Calculated properties

RbMgAs in P4/nmm, on the lattice of RbMgP | CAM-B3LYP | calculated band gap: 4.7 eV
ScSbNi2O6 in No. 146 | EV93 (remark: not the ground state) | magnetization M: 0.4 μ_B/atom
ordered Hf0.75Zr0.25N in No. 47 | DFT (r2SCAN) | ρ: 12.10 g/cm^3 | mean NN distance: 2.254 Å | lattice parameter a: 3.207 Å | unit-cell parameter b: 4.542 Å | cell parameter along the c axis: 6.430 Å | mean bond length between the Zr site and its 6 nearest neighbours: 2.294 Å
ordered Cd0.25Zn0.75S0.75Te0.25 in No. 156, pressurized to 0.5 GPa | DFT (PBEsol) | lowest zone-center optical phonon frequency (negative if imaginary): 36.80 1/cm
PdNbS2 in No. 166 | AM05 | atomic volume: 17 Å³ per atom
Cs2GeCl5Br in No. 107 | r2SCAN+D3(BJ) (remark: doubtful: it includes the strain energy of another functional's geometry) | ΔE_f: -1.7 eV/atom
YAgSe2 in P-3m1 | DFT (LDA) | direction-averaged hole mass m_h (harmonic mean): 0.261 m_e | G_VRH: 27.58 GPa | Young's modulus (Voigt–Reuss–Hill average): 73.92 GPa | elastic constant C11: 118.4 GPa | elastic constant C12: 53.85 GPa
Cs5H3F2 in No. 12 | rev-vdW-DF2 (remark: doubtful) | direction-averaged hole mass m_h (harmonic mean): 0.458 m_e
ordered W0.5Mo0.5S1.75Se0.25 in No. 156 | PET-OMAD-S+D3(BJ) (machine-learned potential) | G_VRH: 52.80 GPa | Young's modulus (Voigt–Reuss–Hill average): 130.1 GPa | elastic constant C11: 245.7 GPa | elastic constant C12: 66.91 GPa | elastic constant C13: 20.83 GPa | elastic constant C33: 102.3 GPa
Ba2Zn2SiPb in P-6m2 | PET-OMat-S (machine-learned potential) | atomic volume: 31 Å³ per atom
1T-PtSe2 in P-3m1, +1% uniaxial strain along [11-20] | LAK | DOS near E_F (about ±0.2 eV): 0.102 states/eV per atom
Ru2MoNb3 in No. 65 | PET-MAD-S 1.6 (machine-learned potential) (remark: without LO-TO splitting) | highest optical phonon frequency at Γ: 229 1/cm
tetragonal PbTiO3 in P4mm | AM05 | atomic volume: 13 Å³ per atom; vs lab value: volume 12.68 Å³/atom (298 K, diffraction)
AlGaO3 in No. 148 | TM | calculated band gap: 4.1 eV; vs lab value: AlGaO3 (alloy, R-3c): band gap 6.45 eV (film, XPS energy-loss onset)
Cu2ZrTe3 in C2/m, at 6 GPa | HSEsol | calculated band gap: 0.0 eV
MgHfGeO5 in Cmc21 | TM | atomic volume: 12 Å³ per atom
In2Ga3As3Bi2 in R3m | PET-OMat-S (machine-learned potential) | atomic volume: 30 Å³ per atom
VAg2AsO6 in No. 2 | DFT (PBEsol) | atomic volume: 13 Å³ per atom
AuAgCu2 in No. 10 | SevenNet-0 (machine-learned potential) | atomic volume: 15 Å³ per atom
AlZnTa2 in No. 139 | SevenNet-l3i5 (machine-learned potential) | atomic volume: 16 Å³ per atom
Na2Ga2Se3Te in C2, on the lattice of Ag2Ga2Se3Te | SCAN0 | calculated band gap: 3.8 eV
HfAl2MgN4 in No. 10 | MS0 | ΔE_f: -1.4 eV/atom
NiRh3Ca2 in No. 166 | DFT (r2SCAN) (remark: without LO-TO splitting) | highest optical phonon frequency at Γ: 257 1/cm
BAl2N3 in No. 9, +2% biaxial strain in (100), no Poisson relaxation | DFT (r2SCAN) | mean NN distance: 1.702 Å | min. N–1NN distance: 1.594 Å | largest N–ligand distance in the first coordination shell: 1.919 Å
BaRbAs in No. 129 | PET-OMat-S+D3(BJ) (machine-learned potential) | lowest zone-center optical phonon frequency (negative if imaginary): 42.60 1/cm | average κ_L at 300 K: 1.508 W/(m K) | in-plane (⊥ c) lattice thermal conductivity at 300 K: 1.619 W/(m K) | κ_ph ∥ c at 300 K: 1.285 W/(m K) | average κ_L at 300 K (isotopically pure): 1.510 W/(m K)
TlRbCs2Cl4 in No. 139, under uniaxial strain of +2% in the [001] direction | SCAN+rVV10 | calculated band gap: 4.3 eV
BaBiO2I in I4mm, +2.25% shear strain between [100] and [001] | DFT (PBEsol) | strain energy E_s: 0.578 meV atom⁻¹ | shear component of the stress tensor: 0.354 GPa
ScGaAl2N4 in Pmm2, +4.5% biaxial strain in the (001) plane, other dimensions held | PET-OMat-S (machine-learned potential) | strain energy E_s: 50.38 meV atom⁻¹ | average of the two in-plane principal stresses (tension taken as positive): 13.82 GPa
CaZnGa in P63/mmc, at 0.5 GPa | DFT (PBEsol) | lowest zone-center optical phonon frequency (negative if imaginary): 38.08 1/cm
MoTaSi in No. 189 | hybrid DFT (HSE06) | elastic constant C33: 388.0 GPa | elastic constant C44: 160.5 GPa | Hill-averaged Poisson ratio: 0.266 | v_L (polycrystal): 6.268 km/s | shear sound speed (polycrystalline): 3.540 km/s | Debye temperature derived from elastic moduli: 474.2 K
GST124 in No. 160, +2% biaxial strain in (0001), no Poisson relaxation | rev-vdW-DF2 | calculated minimum vertical band gap: 0.288 eV
SnHfS2Te2 in No. 156 | rVV10 | bulk modulus B: 31 GPa